Q: What does PET-MAD, harmonic, on a structure that the potential relaxed and DFT didn't give for Nb5N4 (space group Pm)?
A: The lowest Γ-point optical phonon frequency from a machine-learned potential (negative if imaginary) is 23 cm^-1, the ML-potential frequency of the top Gamma-point phonon excluding the LO shift is 699 cm^-1, the lowest phonon frequency at cell-doubling wavevectors from a machine-learning potential (negative if imaginary) is 11 cm^-1, the frequency of the most unstable phonon mode with a machine-learned interatomic potential (negative, or 0 if all modes are stable) is 0 cm^-1, the phonon ω_max (MLIP) is 699 cm^-1 and the ⟨ωph⟩ (ML potential) is 363 cm^-1.

Q: What does r²SCAN+rVV10 give for TbInSb2 (space group P63/mmc)?
A: The crystallographic density Dx is 7.26 g cm⁻³, the signed distance to the hull of all other phases (positive above) is 273 meV/atom and the total DOS at the Fermi energy is 0.43 per eV per atom.

In the lab, CrS (monoclinic, C2/c) shows a density of 4.09 g/cm³ (theoretical density). In the lab, CrS (phase not stated) shows a cohesive energy of 824 kJ/mol (heats of formation).
Task: estimate the DFT (r2SCAN) result for chromium(II) sulfide (space group P21/c).
Answer: crystallographic density Dx 4.14 g cm⁻³, signed distance to the hull of all other phases (positive above) 12 meV/atom and atomisation energy per atom 4.10 eV/atom

Q: What does DFT (r2SCAN) give for SrTaCu2As3 (space group Cmce)?
A: The computed E_gap is 0.0 eV.

Experiment gives GeSe (orthorhombic distorted rocksalt, Pnma) a band gap of 1.1 eV.
Q: What does hybrid DFT (HSE06) give for GeSe (space group Pmn21)?
A: The computed E_gap is 0.8 eV.

Q: What does r²SCAN+rVV10 give for ScTeI7 (space group P-1)?
A: The crystallographic density Dx is 4.91 g cm⁻³, the signed distance to the hull of all other phases (positive above) is 2 meV/atom and the atomisation energy per atom is 2.59 eV/atom.

Q: What does r²SCAN+rVV10 give for MnWSiS6 (space group P3m1)?
A: The largest atomic magnetic moment is 2.82 μ_B, the volume magnetization μ0M is 0.00 T and the energetic preference for ferromagnetism over the lowest-lying alternative ordering is -27 meV per magnetic atom.

Q: What does DFT (r2SCAN) give for Sr2MoOS3 (space group P1)?
A: The total magnetic moment per atom is 0.0 μB per atom.

Task: estimate the DFT (r2SCAN) result for the (31-4) surface of Y2Be2ZrO7 (space group C2/c).
Answer: surface energy σ 1.0 J/m^2

Task: estimate the r²SCANh result for Be19B2C9 (space group R3m).
Answer: cell volume per atom 7 Å^3/atom

Task: estimate the DFT (r2SCAN) result for Lu2Co15Ru2 (space group Cm).
Answer: cell volume per atom 13 Å^3/atom

Task: estimate the the RPA on formation and cohesion (on r²SCAN's orbitals) result for SrPdIn4 (space group Cmcm) (remark: from fcc In).
Answer: RPA energy of formation ΔEf -0.50 eV/atom

Task: estimate the r²SCAN+U+rVV10 result for Mo4SeF16 (space group P-1).
Answer: crystallographic density Dx 4.24 g cm⁻³

Task: estimate the r²SCAN+DMFT at 600 K, paramagnetic result for Ac2CoN2 (space group I4/mmm) (double counting: following, bands: r2scan, kelvin: 600).
Answer: DMFT spectral gap in the paramagnetic state 0.0 eV, largest long-time local moment (z component, paramagnetic DMFT) 1.13 μ_B and maximum DMFT instantaneous local moment √⟨m_z²⟩ 1.65 μ_B

In experiments on Cu3As (domeykite, I-43d), the density is 7.93 g/cm³ (calculated from X-ray cell).
Q: What does r²SCAN+rVV10 give for tricopper arsenide (space group P-3m1) (spin polarisation off)?
A: The crystallographic density Dx is 8.11 g cm⁻³, the atomisation energy per atom is 3.81 eV/atom and the total DOS at the Fermi energy is 0.257 per eV per atom.

Task: estimate the r²SCAN+rVV10 result for a (311)-oriented surface of rock salt cadmium telluride (remark: perhaps lowered by a distortion).
Answer: surface energy σ 0.4 J/m^2

Q: What does DFT (r2SCAN) give for GeTaO4 (space group Imma)?
A: The computed E_gap is 3.5 eV.

Task: estimate the r²SCAN+U with independent particles and r²SCAN+U's gap, where absorption reaches 1 per μm result for Ni3O4 (space group Cmmm) (gap: own, wavelength: 589, thickness: 500) (remark: by direct transitions alone, 0.49 eV above the indirect gap).
Answer: optical absorption edge taken at α = 1 μm⁻¹ 1.69 eV

Q: What does DFT (r2SCAN) give for Sc(BrO3)(SeO4) (space group P3)?
A: The computed E_gap is 4.6 eV.

Q: What does DFT (r2SCAN) give for B2 nitinol?
A: The total magnetic moment per atom is 0.0 μB per atom.

Q: What does r²SCAN+rVV10 give for Pb2F3 (space group Im-3m) (remark: the magnetic order is undecided)?
A: The largest atomic magnetic moment is 0.07 μ_B, the volume magnetization μ0M is 0.03 T and the absolute value of the spin polarization at EF is 54 %.

Task: estimate the r²SCAN+U result for Ni2FeRuO6 (space group R3).
Answer: crystallographic density Dx 6.06 g cm⁻³

In experiments on ZnTe (F-43m), the volume is 28.22 Å³/atom (diffraction).
Q: What does DFT (r2SCAN) give for ZnTe (space group Pnma)?
A: The cell volume per atom is 30 Å^3/atom.

Task: estimate the r²SCAN+rVV10 result for Ag2Nb2S5 (space group P-3m1).
Answer: computed E_gap 0.0 eV

Q: What does r²SCAN+rVV10 give for BiMoS3 (space group P63mc)?
A: The total magnetic moment per atom is 0.0 μB per atom.

Q: What does DFT (r2SCAN) give for Co8Ga (space group I4/mmm)?
A: The E_form is 0.0 eV/atom.

Q: What does DFT (r2SCAN) give for SmRu2Al10 (space group Cmcm)?
A: The E_form is -0.6 eV/atom.

Task: estimate the r²SCAN+U result for MnScTiO5 (space group Cmc21).
Answer: computed E_gap 1.1 eV

Q: What does DFT (r2SCAN) give for NaZnAs (space group Pnma)?
A: The E_form is -0.5 eV/atom.

In the lab, CuS2 (Pa-3) shows a band gap of 0 eV (pyrite, a metal, no gap).
Q: What does hybrid DFT (HSE06) give for pyrite-type copper disulfide?
A: The computed E_gap is 0.0 eV.

Task: estimate the r²SCAN+rVV10 result for W3S7 (space group C2).
Answer: total magnetic moment per atom 0.0 μB per atom

Q: What does r²SCAN+rVV10 give for Zn2GaO3(NO3) (space group P-3)?
A: The E_form is -1.3 eV/atom.